Task: estimate the PBEsol result for Sn substituting for In in WPt6In in P4/mmm (1 in 4).
Answer: DOS within ~0.4 eV of EF 0.672 states/eV per atom

Q: What does AM05 give for MgZn4Zr5 in P4/mmm?
A: The calculated E_gap is 0.00 eV.

Q: What does r2SCAN+rVV10 give for CrScW4 in Cm?
A: The cell volume per atom is 15.7 Å^3/atom.

Q: What does PBEsol+DMFT give for PdSe in P42/mmc?
A: The largest persistent d-electron local moment in the paramagnet is 0.000 μB and the largest unscreened (instantaneous) d-shell local moment is 0.814 μB.

Task: estimate the LDA+U result for Cl6KNaPu in Cm (remark: doubtful: it includes the strain energy of another functional's geometry).
Answer: mixing energy relative to K2PuCl6 and Na2PuCl6 in the C2/m structure 8.008 meV per atom

Q: What does HSEsol give for the (1 1 0) facet of CN3Ti4 in P2/c (7.6-Å-thick slab) (remark: doubtful: it includes the strain energy of another functional's geometry)?
A: The γ_surf is 2.41 J/m^2.

Q: What does rVV10 give for a 2D sheet of FGaS in Pnnm (number of layers: 4)?
A: The harmonic average of the effective mass of holes over crystal directions is 6.981 m_e.

Q: What does HSE06 give for the (11-20) facet of BaO6RhTe in P312 (10.5-Å-thick slab) (remark: doubtful: this k-mesh is coarse for a metal)?
A: The electron affinity (EA) is 4.46 eV.

Q: What does r2SCAN+SOC give for the (001) surface of Hf2Nb2C3 in C2/m (5.3 Å film)?
A: The DOS within ~0.2 eV of EF is 0.634 states/eV per atom.

Q: What does HSE06 give for Ru substituting for Al in B20 PtAl in P213 (1 in 16) (remark: doubtful: it includes the strain energy of another functional's geometry)?
A: The ΔE_sub is 4.00 eV.

Q: What does HSE06 give for the (1 0 0) facet of BIr2Zn2 in P4/mbm (5.7-Å-thick slab)?
A: The DOS within ~0.2 eV of EF is 0.283 states/eV per atom.

In the lab, HgS (F-43m) shows a volume of 25.05 Å³/atom (diffraction).
Q: What does PBEsol give for wurtzite HgS?
A: The cell volume per atom is 25.5 Å^3/atom.

Q: What does r2SCANh give for a Te atom occupying a Cl lattice site in AgBr4Cl2CuRb2 in I4/mmm (1 in every 8 substituted)?
A: The maximum atom-resolved spin moment is 0.330 μB.

Task: estimate the HSE12 result for the (0001) surface of Bi2S3 in R-3c (6.2 Å film).
Answer: electron affinity (EA) 3.56 eV

Q: What does TM give for the (11-20) facet of HgSnYb in P63mc (9.6-Å-thick slab) (remark: doubtful: the cells may differ in a second way, such as a distortion that only some of them made, so their differences needn't come from the stated change)?
A: The DOS within ~0.2 eV of EF is 0.539 states/eV per atom.

Task: estimate the SevenNet-l3i5 (machine-learned potential) result for a Ga atom occupying a B lattice site in BPt6SbSr2 in R-3m (1 in every 4 substituted).
Answer: ΔE_sub -0.91 eV